We ran r2SCAN on ZrAuSn in Pnma and found that its unit-cell parameter a is 6.746 Å, its b-axis lattice constant is 4.526 Å, its unit-cell parameter c is 8.154 Å, its density ρ is 10.86 g/cm³ and its average nearest-neighbor distance is 2.807 Å.
When Co2NiAl5 in R-3m (at 3 GPa) is calculated with PBEsol, the unit-cell parameter a is 2.685 Å, the unit-cell parameter c is 50.81 Å, the density ρ is 4.893 g/cm³, the average nearest-neighbor distance is 2.526 Å, the shortest Co nearest-neighbour distance is 2.424 Å and the longest Co bond length in the first coordination shell is 2.685 Å.
When Sc3Fe2RuSi3 in Amm2 (-3.6% biaxial strain in the (001) plane) is calculated with PBEsol, the unit-cell parameter a is 3.261 Å, the b-axis lattice constant is 11.03 Å, the unit-cell parameter c is 6.917 Å, the density ρ is 5.763 g/cm³, the average nearest-neighbor distance is 2.433 Å and the shortest Sc nearest-neighbour distance is 2.594 Å.
When CuFeBr2I2 in P1 (+1% biaxial strain in the (010) plane) is calculated with HSE06, the unit-cell parameter a is 6.373 Å, the b-axis lattice constant is 6.331 Å, the unit-cell parameter c is 7.021 Å, the density ρ is 3.938 g/cm³, the average nearest-neighbor distance is 2.452 Å and the shortest Br nearest-neighbour distance is 2.363 Å.
We ran PBEsol on Fe4CoGa2 in R-3m and found that its unit-cell parameter a is 3.988 Å, its unit-cell parameter c is 17.39 Å, its density ρ is 8.771 g/cm³ and its average nearest-neighbor distance is 2.400 Å.
We ran r²SCAN+D3(BJ) on arsenic monoselenide in P21/c and found that its unit-cell parameter a is 6.747 Å, its b-axis lattice constant is 13.86 Å, its unit-cell parameter c is 10.01 Å, its density ρ is 4.768 g/cm³, its average nearest-neighbor distance is 2.385 Å and its conventional unit cell angle β is 113.6 deg. Experiment gives it a = 6.73 Å (single crystal, single-crystal X-ray diffraction, on the paper's own axes) and a density of 4.811 g/cm³ (monoclinic).
When yttrium tantalate in P21 is calculated with PBEsol, the unit-cell parameter a is 5.134 Å, the b-axis lattice constant is 5.180 Å, the unit-cell parameter c is 5.338 Å, the density ρ is 7.880 g/cm³, the average nearest-neighbor distance is 2.036 Å and the conventional unit cell angle β is 97.61 deg. Experimentally, YTaO4 (phase not stated) has a density of 7.5 g/cm³ (Nb-activated phosphor).
When Ir3RuO8 in Immm (+1% uniaxial strain along [100]) is calculated with r2SCAN, the unit-cell parameter a is 6.360 Å, the b-axis lattice constant is 6.322 Å, the unit-cell parameter c is 6.322 Å, the density ρ is 10.53 g/cm³, the average nearest-neighbor distance is 1.953 Å and the shortest Ru nearest-neighbour distance is 1.947 Å.
When BST50 in Cm is calculated with r2SCAN, the unit-cell parameter a is 5.613 Å, the b-axis lattice constant is 5.605 Å, the unit-cell parameter c is 7.921 Å, the density ρ is 5.553 g/cm³, the average nearest-neighbor distance is 2.069 Å and the conventional unit cell angle β is 90.11 deg.
When Mn2C in Pnnm (+1.6% uniaxial strain along [010]) is calculated with PBEsol, the unit-cell parameter a is 4.329 Å, the b-axis lattice constant is 4.686 Å, the unit-cell parameter c is 2.779 Å, the density ρ is 7.181 g/cm³, the average nearest-neighbor distance is 1.914 Å and the shortest C nearest-neighbour distance is 1.914 Å.
We ran r2SCAN on TaFeGa5 in P4/mmm and found that its unit-cell parameter a is 4.037 Å, its unit-cell parameter c is 6.506 Å, its density ρ is 9.168 g/cm³, its average nearest-neighbor distance is 2.516 Å, its shortest Ta nearest-neighbour distance is 2.815 Å and its longest Ta bond length in the first coordination shell is 2.855 Å.
We ran PBEsol on Mo3Co3Cu in R3m (at 16 GPa) and found that its unit-cell parameter a is 2.587 Å, its unit-cell parameter c is 43.60 Å, its density ρ is 10.42 g/cm³, its average nearest-neighbor distance is 2.492 Å, its shortest Mo nearest-neighbour distance is 2.497 Å and its longest Mo bond length in the first coordination shell is 2.878 Å.
We ran PBEsol on Co3Au3Sn2 in Pm (-1% uniaxial strain along [010]) and found that its unit-cell parameter a is 5.385 Å, its b-axis lattice constant is 4.214 Å, its unit-cell parameter c is 5.493 Å, its density ρ is 13.39 g/cm³, its average nearest-neighbor distance is 2.601 Å and its shortest Co nearest-neighbour distance is 2.544 Å.
When SnAsSe in Pnna is calculated with r²SCAN+rVV10, the unit-cell parameter a is 5.445 Å, the b-axis lattice constant is 10.86 Å, the unit-cell parameter c is 11.87 Å, the density ρ is 5.160 g/cm³ and the average nearest-neighbor distance is 2.518 Å.
When Zr2CoGe in P21/m (+0.5% biaxial strain in the (010) plane) is calculated with r2SCAN, the unit-cell parameter a is 5.450 Å, the b-axis lattice constant is 3.730 Å, the unit-cell parameter c is 7.523 Å, the density ρ is 7.308 g/cm³, the average nearest-neighbor distance is 2.548 Å and the shortest Zr nearest-neighbour distance is 2.616 Å.
We ran HSE06 on NaClF in I4/mmm and found that its unit-cell parameter a is 3.370 Å, its unit-cell parameter c is 18.80 Å, its density ρ is 2.408 g/cm³ and its average nearest-neighbor distance is 2.189 Å.